Calculated properties

With TPSS, we obtain for a neutral H interstitial in MnS (space group R-3m) (28-atom cell) a theoretical largest gap near EF of 0.517 eV and a theoretical HOMO-LUMO energy gap ΔEHL of 0.517 eV. Calculations on a (001)-oriented slab of TaSi2 (thickness t ≈ 8 Å) with PBE (remark: doubtful) yield a N(EF) of 0.397 states/eV per atom. Calculations on an ultrathin sheet of alpha-GeSe (layer count 3) with LDA yield a valence band maximum below the vacuum level of 4.8 eV. In the lab, GeSe (orthorhombic (GeS-type, Pnma)) shows an ionisation energy of 5.47 eV (photoemission). Calculations on a neutral vacancy on the Si sublattice (site 2 of 2) in ordered Ge0.25Si0.75O2 (space group C2) (24-atom host supercell) with PBE+D3 yield a total spin moment ms of the cell of 4 Bohr magnetons and a largest local magnetic moment (spin contribution) of 0.976 Bohr magnetons. With r2SCAN+SOC, we obtain for the (110) surface of VNbN2 (space group Cmc21) (3.9 Å film) a theoretical band gap of 0.0 eV. Calculations on a neutral vacancy on the S sublattice (site 4 of 7) in NbW3S7Se (space group P3m1) (36-atom simulation cell, with respect to the elemental phases) with PET-OMat-S (machine-learned potential) (remark: doubtful: it includes the strain energy of another functional's geometry) yield a defect formation energy of 2.3 eV. With PBEsol, we obtain for ordered Ga0.5Al0.5As0.5Sb0.5 (space group P3m1) an atomic volume of 26 Å³/atom. Calculations on InSb-I with PBE yield a lattice constant a of 6.641 Å. In the lab, it shows a = 6.45 Å. With PBEsol, we obtain for N incorporated on the O sublattice (3-fold site) in Zr2HfGeO8 (space group I-4) (substituted fraction x = 1/16) a substitutional energy of 5.3 eV. With r2SCAN, we obtain for the (11-20) surface of ScInN2 (space group R-3m) (4.9 Å film) a work function of 3.9 eV. With PBE, we obtain for Cu substituting for Zn (site 3 of 3) in MgHg2Zn3S6 (space group Cm) (1 in 6) a substitutional energy of 1.7 eV. Calculations on C incorporated on the N sublattice (site 1 of 3) in GaAl5N6 (space group P31m) (substituted fraction x = 1/18) with PBE yield a lattice constant a of 5.468 Å, a unit-cell edge length c of 5.058 Å, a mean dopant-site bond length (CN = 4) of 1.970 Å and a relative change in volume per atom of 0.958 %.